We ran DFT (PBE) on Fe3N (space group P6322) and found that its magnetic moment is 1.54 μB per atom. Experimentally, Fe3N (P6322) has a saturation moment per atom of 1.5 μB (spontaneous magnetisation).